Calculated properties

We ran r2SCAN on NaAuSe2 in C2/m and found that its computed bandgap energy is 0.00 eV.
We ran GLLB-SC on ZnAl2O4 spinel (+3.6% (111) biaxial strain) and found that its CBM effective mass is 0.38 m_e.
We ran PBEsol+SOC on Ca2HfFeO6 in Fm-3m and found that its magnetic moment is 0.20 Bohr magnetons per atom.
When Fe4CoZn5 in P4/mmm is calculated with SevenNet-l3i5 (machine-learned potential), the bulk modulus K is 157 GPa.
Measurements on unstrained Y2O3 (cubic bixbyite, Ia-3) find an optical gap of 5.71 eV (powder, diffuse reflectance). When monoclinic Y2O3 in C2/m (+1.5% biaxial strain in the (010) plane) is calculated with MS-B86bl, the computed bandgap energy is 4.33 eV.
When CsIBr in Cm is calculated with HISS (remark: doubtful), the hole effective mass (harmonic mean over directions) is 0.383 m_e.
We ran HSE06 on MgCoZn4O6 in P3 (remark: doubtful) and found that its computed bandgap energy is 2.13 eV.
We ran r2SCAN on ordered La2Ni2GeAs0.5P0.5 in Imm2 (under uniaxial strain of +2.4% in the [010] direction, other dimensions fixed) and found that its computed bandgap energy is 0.00 eV.
We ran r2SCAN on Lu2YAlO6 in R-3 and found that its CBM effective mass is 0.48 m_e.
When Sc2Se3 in Fddd ((001)-plane biaxial strain: +2%, cell clamped out of plane) is calculated with r2SCAN, the elastic strain energy is 6.787 meV per atom and the mean biaxial stress (tension positive) is 2.252 GPa.
When Zr5Al2Ge3 in R-3m is calculated with LDA, the mean density of states in a window of roughly ±0.2 eV centred on EF is 0.544 states/eV per atom.
We ran PBEsol on LaCoIr in Imma (at 20 GPa) and found that its lowest zone-center optical phonon frequency (negative if imaginary) is 67.40 cm⁻¹.